According to BLYP, Al5CuRh4 (space group P4/mmm, No. 123) has a calculated E_gap of 0.00 eV. At the GW (G₀W₀@HSE06) level, HfAg2SeO6 (space group Fm-3m, No. 225) (in the unit cell of Ag2HfTeO6) shows a calculated minimum vertical band gap of 2.909 eV. At the PET-OMat-S (machine-learned potential) level, VBa2O3 (space group C2/m, No. 12) shows a volume of 17.4 Å3/atom. At the DFT (LDA) level, HfVZr3S10 (space group P3m1) shows a calculated E_gap of 0.00 eV. At the hybrid DFT (HSE06) level, CdZnCsBO3Cl2 (space group R3, No. 146) (external pressure of 1.5 GPa) shows a volume change of -5.357 %. According to OFR2, MnCa2O3 (space group Immm, No. 71) (+3.6% uniaxial deformation along [010], cell otherwise fixed) has a magnetization M of 0.00 Bohr magnetons per atom. According to PBEsol+DMFT, HfV2CrN4 (space group Cmmm) (on the lattice of TiV2CrN4) has a calculated E_gap of 0.00 eV. According to PBEsol+DMFT, Ru2Ba4SO7 (space group C2/m, No. 12) has a long-time d-shell moment in the paramagnet (maximum over sites) of 0.914 Bohr magnetons, a maximum equal-time d-shell moment of 1.761 Bohr magnetons and a m*/m_band of 1.916. At the hybrid DFT (HSE06) level, PdSc2Si2 (space group C2/m, No. 12) (ε_[001] = +1.2%, uniaxial) shows a volume of 17.3 Å3/atom. According to DFT (r2SCAN), ZnCu2SiS3Te (space group Amm2, No. 38) (Cm ordering, 42% unlike pairs) has an effective mass of electrons of 0.25 m_0. At the SevenNet-0 (machine-learned potential) level, PbMn2SeTe2 (space group P3m1) (remark: not the ground state) shows an E_form of -0.24 eV/atom. At the DFT (r2SCAN) level, PtS2 (space group Pnnm, No. 58) shows a volume of 18.0 Å3/atom. In the lab, PtS2 (P-3m1) shows a volume of 18.26 Å³/atom (diffraction). At the DFT (r2SCAN) level, SnCu6Rb2Ge (space group R3m, No. 160) (in the unit cell of Rb2Au6SnGe) shows a mean NN distance of 2.755 Å and an average Cu-site bond length (first coordination sphere) of 2.625 Å. At the DFT (r2SCAN) level, UCuSb (space group P63/mmc) (remark: doubtful: this method may have relaxed the cell to another structure than the given one) shows a mean density of states in a window of roughly ±0.2 eV centred on EF of 0.753 states/eV per atom. At the sX-LDA level, TiSi3C4 (space group Amm2, No. 38) shows a volume of 10.7 Å3/atom. According to DFT (PBEsol), InCoHf2 (space group P4/mmm, No. 123) (non-spin-polarized) has a unit cell dimension a of 3.039 Å, a lattice parameter c of 7.819 Å, a calculated density of 12.21 g cm⁻³ and a mean NN distance of 2.768 Å.